SevenNet-l3i5 (machine-learned potential) predicts that KSr2O6I [R-3] (+1.5% biaxial strain in the (11-20) plane) (remark: doubtful: the cells may differ in a second way, such as a distortion that only some of them made, so their differences needn't come from the stated change) has a total energy per atom referenced to zero strain of 1.932 meV/atom and a ⟨σ_∥⟩ (tension positive) of 0.792 GPa. DFT (r2SCAN) gives TaNbW3 [I4mm] a ρ_0λ along c of 11.70 10⁻¹⁶ Ω m². DFT (PBEsol) gives Cs3KPt2H4 [P-4m2] (on the lattice of KRb3Pt2H4) (remark: without LO-TO splitting) a highest Γ-point phonon frequency of 2029 1/cm. r2SCAN+D3(BJ) predicts that SrCu2Sn2 [C2/m] (+2% uniaxial strain along [001], other dimensions held) has an electronic density of states near the Fermi level (within about 0.2 eV) of 0.364 states/eV per atom, a total energy per atom referenced to zero strain of 3.350 meV/atom and a tension-positive uniaxial stress of 2.546 GPa. hybrid DFT (HSE06) gives Ti2V2W3 [R-3m] a V/N of 15 A^3/atom. PET-OMat-S (machine-learned potential) gives SnCd5Se5Te [P3m1] a lowest Γ-point phonon frequency excluding acoustic modes (imaginary reported as negative) of -31.30 1/cm. DFT (PBEsol) gives ordered BiTe1.5S0.5 [P1] a ρ of 7.082 g/cm³, a mean NN distance of 2.767 Å, a mean nearest-neighbour distance of S of 2.460 Å and a mean nearest-neighbour distance of Te of 2.797 Å. hybrid DFT (HSE06) gives Mg2Y [I4/mmm] an E_form of -0.1 eV/atom. Experimentally, Mg2Y (P63/mmc) has a formation enthalpy of -36.01 kJ/mol (calorimetry). hybrid DFT (HSE06) predicts that ScZn3GaSe6 [R3m] has an E_form of -1.0 eV/atom. MS2 gives LiAu2SbS4 [I-4] (remark: doubtful: it includes the strain energy of another functional's geometry) an E_form of -0.2 eV/atom. DFT (PBEsol) predicts that TiAuIn [F-43m] has a V/N of 20 A^3/atom. r2SCAN+rVV10 predicts that Hf2TiCoV4Ge4 [Amm2] (at 15 GPa) has a V/N of 14 A^3/atom. SevenNet-l3i5 (machine-learned potential) gives KZrSbO5 [C2/c] a bulk modulus B_0 of 68 GPa. PET-OMAD-S (machine-learned potential) gives Mg6IrRh2Cu3 [C2/m] (at 12 GPa) (remark: without LO-TO splitting) a highest Γ-point phonon frequency of 400 1/cm. WC gives Cd6Te5Se [Cm] (+0.75% biaxial strain in the (010) plane) a theoretical direct band gap of 0.321 eV. evGW@r2SCAN gives Cs2Cd2SSe2 [C2/m] a theoretical band-gap energy of 3.0 eV. vdW-DF3-opt2 gives AuCu [Pmmn] a V/N of 15 A^3/atom. When AuCu (P4/mmm) is measured, the volume is 14.39 Å³/atom (diffraction). vdW-DF-cx predicts that CuGeAsSe [R3m] has a theoretical band-gap energy of 0.0 eV. HSE06+D3(BJ) predicts that PdGeS4 [P-1] has a highest Γ-point phonon frequency of the simulation cell of 383.3 1/cm. MACE-MPA-0 (machine-learned potential) predicts that CsRb3TlBr5 [P1] has a polycrystalline shear modulus in the Voigt-Reuss-Hill approximation of 6.13 GPa, a modulus of elasticity (Hill average) of 15.70 GPa, a highest Γ-point phonon frequency of the simulation cell of 98.05 1/cm, a formation energy referenced to the I4 phases of Cs4TlBr5 and Rb4TlBr5 of 3.269 meV/atom, a Voigt-Reuss-Hill Poisson ratio ν_VRH of 0.280 and a longitudinal wave velocity of the polycrystalline aggregate of 2.301 km s⁻¹. DFT (LDA) predicts that Sr2ZnO3 [Immm] (remark: doubtful: it includes the strain energy of another functional's geometry) has an E_form of -2.5 eV/atom. DFT (PBEsol) gives Cu2ZnGeSe3Te [Cm] (on the lattice of Cu2CdGeSe3Te) a lowest Γ-point phonon frequency excluding acoustic modes (imaginary reported as negative) of 60.68 1/cm. DFT (PBEsol) gives LaPt2In2B [P4/mmm] a lowest Γ-point phonon frequency excluding acoustic modes (imaginary reported as negative) of -78.77 1/cm. RS-DDH+SOC gives InB4PSb3As [P1] a theoretical band-gap energy of 1.0 eV.